DFT results

Cd₃Y₂In₃ (P6̄m2); LDA; N(E) within ~0.2 eV of EF: 0.553 states/eV per atom
Pb₂CoZnO₄ (P4/mmm); PBE+U; N(E) within ~0.2 eV of EF: 0.139 states/eV per atom; spin polarization near EF: -8.99 %; largest atomic spin magnetic moment: 2.607 Bohr magnetons
Hf₂Zr₂C₃N (R3m), +1.5% axial strain in the [0001] direction; LDA; N(E) within ~0.2 eV of EF: 0.165 states/eV per atom
Heusler TiCo₂Sn (Fm3̄m); r2SCAN; N(E) within ~0.2 eV of EF: 0.209 states/eV per atom; ⟨vF⟩: 4.531 10⁵ m/s; spin polarization near EF: 98.88 %; largest atomic spin magnetic moment: 1.240 Bohr magnetons [lab value: ordered moment 1.03 μB (for Co, Moment per Co)]
cubic Laves phase SrIr₂, ε_biax = -1% in the (001) plane; SCAN; N(E) within ~0.2 eV of EF: 1.007 states/eV per atom
SnGe (Imm2), -1% axial strain in the [010] direction; PBEsol; N(E) within ~0.2 eV of EF: 0.089 states/eV per atom; total energy per atom referenced to zero strain: 0.727 meV atom⁻¹; uniaxial stress (+ tensile, − compressive): -0.777 GPa
AgLi₅AlSn (R3m), -0.8% axial strain in the [0001] direction; revPBE+D3(BJ); N(E) within ~0.2 eV of EF: 0.311 states/eV per atom
HfTaNb₂N₄ (P2/m), pressure: 7.5 GPa; r2SCAN; N(E) within ~0.2 eV of EF: 0.371 states/eV per atom
Ti₃Hf₂C₂N₃ (Cm), -4.5% biaxial strain parallel to (010), zero out-of-plane strain; PBEsol; N(E) within ~0.2 eV of EF: 0.281 states/eV per atom; total energy per atom referenced to zero strain: 99.44 meV atom⁻¹; average in-plane normal stress (+ tensile, − compressive): -37.22 GPa
Sn3Ge2C (P3m1), -3.6% biaxial strain in the (0001) plane, other dimensions held; rev-vdW-DF2; N(E) within ~0.2 eV of EF: 0.294 states/eV per atom; total energy per atom referenced to zero strain: 29.06 meV atom⁻¹; average in-plane normal stress (+ tensile, − compressive): -5.766 GPa
L10 PdZn (P4/mmm); PBEsol; N(E) within ~0.2 eV of EF: 0.210 states/eV per atom; ⟨vF⟩: 11.51 10⁵ m/s; Hill shear modulus: 60.69 GPa; polycrystalline Young's modulus (Hill): 162.4 GPa; elastic tensor component C11: 256.2 GPa; elastic tensor component C12: 103.2 GPa
CsCl-type MgSc, keeping the MgLu lattice; PBEsol; N(E) within ~0.2 eV of EF: 1.256 states/eV per atom; ⟨vF⟩: 3.184 10⁵ m/s
RbCuScN₂ (P4̄m2), +2% axial strain in the [100] direction; PBE; N(E) within ~0.2 eV of EF: 0.521 states/eV per atom; spin polarization near EF: 16.17 %; largest atomic spin magnetic moment: 0.196 Bohr magnetons; total energy per atom referenced to zero strain: 0.624 meV atom⁻¹; uniaxial stress (+ tensile, − compressive): 0.814 GPa
ZrTiSe₄ (P3̄m1); PBE; N(E) within ~0.2 eV of EF: 0.226 states/eV per atom
delta-tungsten mononitride (P6̄m2); PBEsol; N(E) within ~0.2 eV of EF: 0.485 states/eV per atom; ⟨vF⟩: 7.358 10⁵ m/s; Hill shear modulus: 185.5 GPa; polycrystalline Young's modulus (Hill): 483.5 GPa; elastic tensor component C11: 697.8 GPa; elastic tensor component C12: 205.9 GPa [lab value: WN (phase not stated): Young's modulus 390 GPa (single crystal)]
Mn₂NiCu (R3m); rev-vdW-DF2; N(E) within ~0.2 eV of EF: 1.232 states/eV per atom; ⟨vF⟩: 2.448 10⁵ m/s